compound & space group & case & experiment & theory & remark & result \\
\hline
BaSrTi2O6 & Pm & - & - & PBE & doubtful & hole mass (harmonic mean over directions) 1.486 m_e \\
Pb$_{3}$S$_{2}$Te & I4/mmm & - & - & PBE & - & volume 30.0 Å³/atom \\
ordered Zr$_{0.5}$Ti$_{0.5}$O$_{2}$ & P2/c & - & - & PET-MAD-S 1.6 (machine-learned potential) & - & lowest optical phonon at the zone centre (negative if imaginary) 108.2 cm⁻¹ \\
BaCaLuAsO$_{6}$ & P4$_{2}$/mmc & -1% biaxial strain in the (001) plane & - & PBE & doubtful & hole mass (harmonic mean over directions) 1.311 m_e; energy relative to the unstrained cell 2.895 meV/atom \\
VFeC & P3m1 & - & - & AM05 & - & magnetic moment 0.26 μB/atom \\
Ti$_{3}$Zn & Pmm2 & +1.5% biaxial strain in the (001) plane, other dimensions held & - & LDA (VWN) & - & density of states within about 0.2 eV of the Fermi level 1.089 states/eV per atom; mean Fermi velocity 1.457 10⁵ m/s \\
cubic PTO & - & - & PbTiO3 (P4mm): volume 12.66 Å³/atom (90 K, diffraction) & LAK & - & volume 12.5 Å³/atom \\
BaAl$_{2}$ZrO$_{6}$ & P2$_{1}$/m & - & - & GLLB-SC & - & calculated band gap 5.13 eV \\
InGa$_{2}$AlS$_{6}$ & R3 & - & - & MACE-MPA-0 (machine-learned potential) & - & bulk modulus 78 GPa \\
nickel disilicide & Fm-3m & - & a = 5.39 Å (fluorite), density 4.89 g/cm³ (cubic) & LDA & - & lattice constant a 5.362 Å; density 4.948 g/cm³; mean distance to the nearest neighbour 2.322 Å; shortest distance from Ni to its first shell of neighbours 2.322 Å; longest distance from Ni to its first shell of neighbours 2.322 Å \\
RbScCuN$_{2}$ & P-4m2 & - & - & PBEsol & doubtful: it includes the strain energy of another functional's geometry & formation energy -0.46 eV/atom \\
tantala & Pmm2 & at 10 GPa & Ta2O5 (phase not stated) at ambient pressure: band gap 4.0 eV & PBE & - & calculated band gap 2.27 eV \\